Computed values

[PBE+U] Na6CrO5 (space group Cmcm): formation energy = -1.7 eV per atom
[PBE] TiWO5 (space group Cc), ε_biax = +2.4% in the (100) plane, all other strains zero (remark: doubtful): hole mass (harmonic mean over directions) = 2.777 m_e
[PBEsol] 2H-SiC: elastic constant C33 = 545.4 GPa, elastic constant C44 = 150.2 GPa, Poisson's ratio (Hill average) = 0.175, Vickers hardness (empirical estimate) = 27.89 GPa, longitudinal speed of sound in a polycrystal = 12.07 km/s, transverse speed of sound in a polycrystal = 7.574 km/s; vs experimental value: SiC (phase not stated): longitudinal speed of sound 13.06 km/s, transverse speed of sound 7.43 km/s (ultrasonic); SiC (α, P63mc): Poisson's ratio 0.16 (ceramic, 1% voids, 3.177 g/cm3), Vickers hardness 24 GPa (298 K, approximate value, micro Vickers indentation)
[r²SCAN] β-Si3N4, ε_biax = -2.4% in the (0001) plane, all other strains zero (remark: without LO-TO splitting): highest zone-center phonon = 1124 cm⁻¹; vs experimental value: unstrained Si3N4 (P63/m): highest zone-centre phonon 1047 cm⁻¹ (Raman)
[r²SCAN] Sr4Fe4O11 (space group Cmmm), -3% uniaxial strain along [001]: magnetic moment = 0.9 μB per atom
[GW (G₀W₀@PBE)] HfSnO4 (space group P-3m1), +1% biaxial strain in the (0001) plane: calculated band gap = 3.5 eV
[MS2] L12 Ni3Fe (space group Pm-3m): density of states within about 0.2 eV of the Fermi level = 0.612 states/eV per atom, mean Fermi velocity = 3.799 10⁵ m/s, spin polarisation near the Fermi level = -56.26 %, largest spin moment on one atom = 3.090 μB; vs experimental value: ordered moment 2.75 μB (for Fe, neutron diffraction)
[PBE+D3(BJ)] BiSbTe3 (space group Cm): energy relative to the C2/m order with 56% unlike pairs = 1.329 meV/atom
[LDA] fluorite-type NiSi2, -2.4% biaxial strain parallel to (110): volume = 12 Å³ per atom; vs experimental value: unstrained NiSi2 (Fm-3m): volume 13.17 Å³/atom (diffraction)
[PBE] La2CuSnO6 (space group R-3): volume = 13 Å³ per atom
[r2SCAN+D3(BJ)] α-BeCl2 (space group Ibam), +3.6% biaxial strain in the (001) plane, other dimensions held: hole mass (harmonic mean over directions) = 3.293 m_e, energy relative to the unstrained cell = 3.088 meV/atom, mean in-plane stress, positive in tension = 0.538 GPa
[PBE] WMoC (space group I-4m2), +1.6% axial strain in the [110] direction: calculated band gap = 0.0 eV
[PW91] Ba2CaWO6 (space group I4/m): calculated smallest direct gap = 2.928 eV; vs experimental value: band gap 3.6 eV (powder, diffuse reflectance)
[PBE] Co3PtSi4 (space group R3): lattice constant a = 6.413 Å, lattice constant c = 7.958 Å, density = 8.509 g/cm³, mean distance to the nearest neighbour = 2.364 Å
[PBE] SnCuO2, sheet (remark: doubtful): work function = 5.1 eV
[HSE06] TiSiC2 (space group P3m1), +1.6% biaxial strain in the (11-20) plane: calculated band gap = 1.7 eV